{"compound": "amorphous In-Ga-Zn-O (In:Ga:Zn = 1:1:2)", "system": "O atom (bonded to 3 In and 1 Zn at 2.01 to 2.27 Å), pristine, quenched model 3", "method": "DFT-r2SCAN", "remark": "such values missed their lab check; a learned potential made the glass", "¹⁷O NMR quadrupolar coupling parameter C_Q [MHz]": -1.69, "electric field gradient asymmetry parameter": 0.82}
{"compound": "[Si(C₆H₄O₂)₂(OH)₂]²⁻ dianion in the aqueous phase", "system": "octahedral, singlet, ligand bound by 4 phenolic O; ligand, in any protonation state: catecholate", "method": "ωB97M-V/SMD//B3LYP-D4 with 12 explicit outer waters", "summed IAO partial charge of the outer waters [e]": -0.59}
{"compound": "scission of surface-bound CNH₂ into surface-bound NH₂ and a carbon adatom on Ru(0001)", "method": "non-spin-polarized r2SCAN+rVV10//rev-vdW-DF2 in VASP", "remark": "the same calculation in rev-vdW-DF2 missed its lab check; these minima needn't be the lowest", "forward activation energy from the local minimum immediately preceding the transition state [eV]": 1.431, "activation energy for the back reaction from the local minimum just after the saddle point [eV]": 1.537}
{"compound": "Ni₂CaSi₂", "space_group": "I4/mmm, tetragonal", "method": "RPBE", "cell length a [angstrom]": 4.0336, "lattice constant c [angstrom]": 9.7532, "observed": "a = 3.987, c = 9.672 Å (diffraction)"}
{"compound": "single N-for-O substitution in a low-density model of amorphous InGaZnO₄ at 4.75 g/cm³", "system": "original O-site coordination: 1 Ga + 2 In at 1.84, 2.04 and 2.11 Å, respectively", "method": "DFT-r2SCAN", "remark": "a learned potential made the glass; not checked against measurements, and a related check on crystals missed; a single hole may be bound too weakly; one site in one model", "E_CBM - E(0/-1) [eV]": 0.34, "acceptor ionization energy (0/-1) [eV]": 1.02}
{"compound": "amorphous SiO₂ surface with 4.1 fluorine atoms per square nanometer", "system": "etch step (*O)2SiF2 + H(g) → (*O)SiHF2 + *O• (H• breaking the Si-O back bond, from the Si side), initial bond lengths of one Si at the site: Si–F 1.56, 1.58 Å and Si–O 1.60, 1.61 Å, 1.60 Å bond cleaved, 1.45 nm² cell", "method": "r2SCAN+rVV10", "remark": "one patch of a glass that a learned potential made; one site of one small amorphous model; the surface is metastable, as it has a lower form", "newly formed Si–H bond distance in the product state [angstrom]": 1.46}
{"compound": "the reaction CH2C(C)CH2* → CH2C(C)CH* + H* on Al-terminated RuAl(100) precovered with 1.9 tmm per nm²", "system": "1.07 nm² cell, tmm: trimethylenemethane", "method": "optB88-vdW//rev-vdW-DF2", "remark": "not checked against measurements", "reaction energy E_rxn, non-interacting separate adsorbates [eV]": 1.35}
{"compound": "HfO₂ with an amorphous structure", "system": "one Ar atom, single-cell bottleneck in a ring containing 4 hafnium and 4 oxygen atoms, center-to-nearest-atom distance 1.78 Å in the pristine glass, closest approach 2.40 Å between Ar and O", "method": "r2SCAN+rVV10", "remark": "not checked against measurements; a learned potential made the glass; bonds of the glass change; a lower path may be missing", "energy barrier for permeation from the gas phase to the highest saddle point on the most favourable path through the glass [eV]": 5.18, "diffusion barrier (highest point on the lowest-barrier path through the glass, relative to the lowest-energy site) [eV]": 3.60, "zero-point vibrational energy correction to the permeation barrier height [eV]": 0.04}
{"compound": "gaseous VEtCl3", "method": "PBE0-D3(BJ)", "molecular dipole moment [D]": 2.30, "HOMO level [eV]": -7.56, "calculated E_gap (HOMO-LUMO) [eV]": 3.65, "zero-point energy (ZPE) [kJ/mol]": 178.2, "standard-state entropy at 298 K [J/(mol K)]": 417, "strongest IR band position (harmonic) [cm-1]": 487}
{"compound": "GaN(0001) (initially 0.75 ML OH + 0.25 ML H₂O filling the Ga top sites) with 1.0 Cl atoms per nm² in place of OH", "system": "reaction OH(surface) + HCl(g) → Cl(surface) + H2O(g), surface area of 1.05 nm² per cell", "method": "HSE06//r2SCAN+rVV10", "remark": "not checked against measurements; the polar slab has an unscreened field; the starting surface has a lower form", "integral reaction energy at this coverage, averaged from zero coverage [eV]": -0.62}
{"compound": "otherwise Cl-covered Si(001)-(2×1) with SB steps (rebonded)", "system": "reaction H* + H* → H2(g) (recombinative desorption) at two neighbouring rebonded atoms at a step's foot (Ge-H and Ge-H), A = 4.73 nm² per surface cell", "method": "rev-vdW-DF2//r2SCAN+rVV10", "remark": "not checked against measurements; a state with two lone dangling bonds may have a lower, spin-polarized form", "ΔE_rxn (separated products) [eV]": 1.51}
{"compound": "Mo(NO) adsorbate on Mo(321)", "method": "rev-vdW-DF2", "remark": "this method missed its lab check; a ligand is bound by another atom than usual; some starts fell apart, so it may be short-lived", "formation energy w.r.t. Mo(s) + NH₃(g) + H₂O(g) + H₂(g) [eV]": 0.88}
{"compound": "anatase TiO₂:Sc,Li (1 Sc replacing Ti, 1 interstitial Li, 8-formula-unit cell)", "system": "fully optimized lattice, most stable atomic arrangement found", "method": "DFT-PBEsol", "remark": "the same calculation in r2SCAN+rVV10 missed its lab check; these methods wrongly put other TiO2 phases below rutile", "total energy with respect to the rutile phase [meV per formula unit]": -81.4}
{"compound": "amorphous In-Ga-Zn-O (In:Ga:Zn = 5:1:6)", "system": "In atom (with a share of the trapped electrons; neighbours O at 2.12, 2.14 and 2.25 Å; nearest metal In at 2.98 Å; 2.99 Å from the defect) at an O vacancy holding one H (charge -1; as H on metal; the missing O was bonded to 1 In, 1 Ga and 1 Zn; nearest metals Ga at 1.8 Å, Zn at 2.1 Å, In at 2.7 Å, In at 3.0 Å and Zn at 3.0 Å)", "method": "DFT-r2SCAN", "remark": "a learned potential made the glass; it may ionize in a larger cell; metals trap two of the electrons, and in HSE06 such forms are almost never as stable as charge +1; includes a lasting rearrangement of the glass", "Δn_s in the atomic sphere relative to the same atom without the defect": 0.26}
{"compound": "gas-phase reaction MoCl5(thf) → MoCl5 + THF", "system": "thf: tetrahydrofuran", "method": "ωB97M(2)//PBE0-D3(BJ)", "remark": "this method missed its lab check", "ΔH_diss(298 K) of the bond [kJ/mol]": 88.8}
{"compound": "silicon (Si)", "system": "Feᵢ, S = 1 center with charge 0, pseudo-T_d symmetry", "method": "r2SCAN on HSE06 geometries", "sum of Fe atomic spin populations [electrons]": 2.11, "sum of Si atomic spin populations [electrons]": -0.11}
{"compound": "4H-silicon carbide", "system": "nearest-neighbor P_C–Hᵢ pair, 4H polytype, charge 0, on the C site with 4 Si at 1.89 Å, atom: P with 4 Si at 2.14 to 2.23 Å, part of the defect", "method": "PBEsol ΔSCF on r2SCAN geometries", "remark": "such values missed their lab check, which had only other elements", "P 2p XPS chemical shift vs. P on the Si site (q = +1) [eV]": -3.53}
{"compound": "tetragonal-phase WSi₂(110) / TiN(111) (N-terminated) coincidence interface containing interstitial C", "system": "most stable interstitial site, one solute atom per 0.71 nm², matched at 4:9 surface cells, rotated by 0.2°, TiN strained by 1.2% and 0.4%", "method": "DFT-r2SCAN", "remark": "not checked against measurements; an idealized interface, with no sites tried inside the TiN", "energy of the segregated solute minus that of the solute at an interstitial site in bulk WSi₂ [eV]": -4.00}
{"compound": "bare α-Al2O3(0001)", "system": "O atom (bonded to H and C; donating an H bond to O) of intact adsorbed CF3COOH, coverage 0.73 per nm²", "method": "r2SCAN on r2SCAN+rVV10 geometries", "remark": "at best metastable, as a reacted form is lower; a bond of the surface opens", "atoms-in-molecules (AIM) charge on O in the ground state [e]": -1.25, "net Bader charge of the core-ionized oxygen atom, core-hole charge included [e]": -0.73, "core-hole-induced increase in the adsorbate's Bader electron count (overestimates CT)": 0.25}
{"compound": "Rh(111) at a terrace loading of 1.0 Cl/nm²", "system": "etch step *Rh + *Cl → RhCl(g) (the Rh is an adatom, and takes Cl from the terrace), surface area of 0.99 nm² per cell", "method": "r2SCAN+rVV10", "remark": "not checked against measurements; its electronic state is in doubt; r2SCAN+rVV10's magnetism here may be an artefact; the open-shell product is less sure", "reaction energy including product desorption [eV]": 4.25, "desorption energy (E_des) of the gas-phase product [eV]": 4.23}
{"compound": "adsorbed CHF₃ on a fluorinated monoclinic ZrO₂ (1̄11) surface carrying 18.0 F atoms per nm²", "system": "not dissociated, surface concentration 0.75E14 cm-2", "method": "rev-vdW-DF2//r2SCAN+rVV10", "remark": "not checked against measurements; the surface is metastable, as it has a lower form", "adsorbate binding energy E_b (more negative = stronger binding) [eV]": -0.25}
{"compound": "gas-phase reaction WF2(OH)4 → WF2(OH)3 + OH", "method": "a collision-limit estimate on ωB97M-V//PBE0-D3(BJ)", "remark": "not checked against measurements", "log10 of the upper limit to the high-pressure-limit rate constant (s⁻¹) at 200 °C": -19.3, "log10 of the upper limit to the high-pressure-limit rate constant (s⁻¹) at 300 °C": -12.8, "log10 of the upper limit to the high-pressure-limit rate constant (s⁻¹) at 400 °C": -8.2}
{"compound": "Al-doped polar orthorhombic Hf₀.₅Zr₀.₅O₂ (Pca2₁) with Al on 6.25% of cation sites and charge-compensating vacancies on 1.56% of O sites", "system": "Hf₁₅Zr₁₅Al₂O₆₃ SQS (one configuration), (001) film, in-plane strain +1% biaxial, single domain, long axis labelled 1, polarization axis labelled 3 with its sense taken from the fluorite parent", "method": "DFT (LDA)", "remark": "not checked against measurements", "effective thin-film piezoelectric coefficient d33,f (substrate-clamped, along the surface normal) [pm/V]": -5.38}
{"compound": "gas-phase ion-pair formation e⁻ + NHMe → CH3⁺ + NH⁻ + e⁻", "system": "parent molecule: methylaminyl radical", "method": "PBE0-D3(BJ)//ωB97X-D3(BJ)", "remark": "not checked against measurements", "thermochemical reaction threshold ΔE(0 K) [eV]": 13.12}